DFT results

AlB2-type TiB2 (#191), [1-100] axis strained uniaxially by -2.4% by revPBE => near-Fermi-level density of states (DOS, window half-width ≈ 0.2 eV) 0.123 states/eV per atom
2H-Ag by DFT (PBEsol) => near-Fermi-level density of states (DOS, window half-width ≈ 0.2 eV) 0.279 states/eV per atom, VRH shear modulus G 35.92 GPa, E_Hill 97.91 GPa, C11 176.9 GPa, C12 106.1 GPa, C13 78.27 GPa [measured: Ag (Fm-3m): shear modulus = 27 GPa, Young's modulus = 82.7 GPa (isotropic)]
body-centered cubic K, external pressure of 2 GPa by DFT-LDA => near-Fermi-level density of states (DOS, window half-width ≈ 0.2 eV) 0.693 states/eV per atom, mean Fermi speed 7.999 10⁵ m/s
MoP (P-6m2) by DFT (PBE) => near-Fermi-level density of states (DOS, window half-width ≈ 0.2 eV) 0.406 states/eV per atom, mean Fermi speed 6.020 10⁵ m/s, ħω_p (directional average) 5.389 eV, Drude plasma frequency for light polarized in the basal plane 5.090 eV, ωp ∥ c 5.941 eV, ⟨ρλ⟩ (orientational average) 11.21 10⁻¹⁶ Ω m²
titanium hafnium carbide Ti2HfC3 (#139) by DFT (PBE) => near-Fermi-level density of states (DOS, window half-width ≈ 0.2 eV) 0.140 states/eV per atom
Pt-Cu compound PtCu (#187) by PBEsol+SOC (remark: doubtful) => near-Fermi-level density of states (DOS, window half-width ≈ 0.2 eV) 0.445 states/eV per atom
hcp Hf by MS2 => near-Fermi-level density of states (DOS, window half-width ≈ 0.2 eV) 0.732 states/eV per atom, mean Fermi speed 3.907 10⁵ m/s
Ti-Ru-Nb compound TiRu3Nb2 (#164) by PBE+rVV10L => near-Fermi-level density of states (DOS, window half-width ≈ 0.2 eV) 1.181 states/eV per atom
white tin (Sn), external pressure of 4.5 GPa by r2SCAN meta-GGA => near-Fermi-level density of states (DOS, window half-width ≈ 0.2 eV) 0.411 states/eV per atom, mean Fermi speed 13.87 10⁵ m/s
zirconium ruthenium nickel silicide ZrRuNiSi2 (#119) by LAK => near-Fermi-level density of states (DOS, window half-width ≈ 0.2 eV) 0.411 states/eV per atom
Hf2Si (I4/mcm) by LDA+SOC => near-Fermi-level density of states (DOS, window half-width ≈ 0.2 eV) 0.424 states/eV per atom
YRh3Al (Pm-3m) by DFT-LDA => near-Fermi-level density of states (DOS, window half-width ≈ 0.2 eV) 0.889 states/eV per atom, VRH shear modulus G 39.88 GPa, E_Hill 109.5 GPa, C11 321.3 GPa, C12 54.16 GPa, C44 12.13 GPa
hafnium vanadium titanium nitride Hf2VTiN4 (#139) by DFT (PBEsol) (remark: not the ground state) => near-Fermi-level density of states (DOS, window half-width ≈ 0.2 eV) 0.555 states/eV per atom, electron spin polarization in an energy window around EF 29.64 %, VRH shear modulus G 168.6 GPa, E_Hill 417.5 GPa, C11 566.7 GPa, C12 108.5 GPa
B1 NbC, external pressure of 5 GPa by DFT (PBE) => near-Fermi-level density of states (DOS, window half-width ≈ 0.2 eV) 0.366 states/eV per atom, mean Fermi speed 8.142 10⁵ m/s
Ti-Ag compound TiAg3 (#139) by DFT (PBEsol) => near-Fermi-level density of states (DOS, window half-width ≈ 0.2 eV) 0.804 states/eV per atom, mean Fermi speed 2.925 10⁵ m/s, electron spin polarization in an energy window around EF 14.37 %, largest on-site spin moment 0.345 μ_B
alpha-Ti (#194), external pressure of 10 GPa by DFT-LDA => near-Fermi-level density of states (DOS, window half-width ≈ 0.2 eV) 0.993 states/eV per atom, mean Fermi speed 2.710 10⁵ m/s
fluorite-type PtAl2 (Fm-3m) by DFT (PBEsol) => near-Fermi-level density of states (DOS, window half-width ≈ 0.2 eV) 0.388 states/eV per atom, mean Fermi speed 10.03 10⁵ m/s, VRH shear modulus G 41.67 GPa, E_Hill 113.7 GPa, C11 186.6 GPa, C12 116.8 GPa
C54 TiSi2, [010] axis strained uniaxially by -1.5% by WC => near-Fermi-level density of states (DOS, window half-width ≈ 0.2 eV) 0.362 states/eV per atom
Mo-Rh-Al compound MoRhAl2 (#123) by DFT (PBEsol) => near-Fermi-level density of states (DOS, window half-width ≈ 0.2 eV) 0.569 states/eV per atom, mean Fermi speed 5.725 10⁵ m/s, VRH shear modulus G 99.11 GPa, E_Hill 253.9 GPa, C11 347.7 GPa, C12 81.54 GPa
lutetium copper silicide LuCu2Si2 (#139) by DFT (PBEsol) => near-Fermi-level density of states (DOS, window half-width ≈ 0.2 eV) 0.205 states/eV per atom, VRH shear modulus G 75.36 GPa, E_Hill 189.8 GPa, C11 213.4 GPa, C12 69.71 GPa, C13 97.52 GPa
gamma-MgAgSb by DFT (PBEsol) => near-Fermi-level density of states (DOS, window half-width ≈ 0.2 eV) 0.163 states/eV per atom, mean Fermi speed 7.229 10⁵ m/s, VRH shear modulus G 22.57 GPa, E_Hill 60.91 GPa, C11 82.96 GPa, C12 59.64 GPa [measured: MgAgSb (I-4c2): Young's modulus = 55 GPa (polycrystal, nanostructure, indentation)]
cubic TaC, external pressure of 10 GPa by r2SCAN meta-GGA => near-Fermi-level density of states (DOS, window half-width ≈ 0.2 eV) 0.293 states/eV per atom, mean Fermi speed 10.22 10⁵ m/s, ħω_p (directional average) 8.602 eV, ⟨ρλ⟩ (orientational average) 6.877 10⁻¹⁶ Ω m² [measured: TaC (Fm-3m) at ambient pressure: plasma energy = 7.9 eV (fit to optical phase data)]
zirconium ruthenium platinum silicide ZrRuPtSi2 (#119) by r2SCAN meta-GGA => near-Fermi-level density of states (DOS, window half-width ≈ 0.2 eV) 0.350 states/eV per atom
hcp Re (P63/mmc), at 2.5 GPa by optB88-vdW => near-Fermi-level density of states (DOS, window half-width ≈ 0.2 eV) 0.818 states/eV per atom, ħω_p (directional average) 7.657 eV, Drude plasma frequency for light polarized in the basal plane 7.046 eV, ωp ∥ c 8.752 eV, ⟨ρλ⟩ (orientational average) 5.838 10⁻¹⁶ Ω m², resistivity–mean free path product in the basal plane 6.850 10⁻¹⁶ Ω m²